Computed values

1. Ta6Nb5 (C2/m): SevenNet-0 (machine-learned potential) volume 18 A^3/atom
2. Co3Si (Cmcm): r²SCAN volume 10 A^3/atom
3. TaNb$_3$N$_4$O$_4$ (#8): r²SCAN volume 14 A^3/atom
4. In$_4$AlN$_3$P$_2$ (#160): r²SCAN+rVV10 volume 18 A^3/atom
5. MgTe (P42/mnm): PET-MAD-S 1.6+D3(BJ) (machine-learned potential) volume 35 A^3/atom; vs measured: MgTe (P63mc): volume = 32.42 Å³/atom (diffraction)
6. wurtzite mercuric telluride: r²SCAN volume 36 A^3/atom; vs measured: HgTe (F-43m): volume = 34.01 Å³/atom (diffraction)
7. Ga$_2$SiS (#122): r²SCAN (remark: doubtful: two programs disagree under PBEsol) volume 21 A^3/atom
8. NaPSe$_3$ (#12): PBEsol volume 25 A^3/atom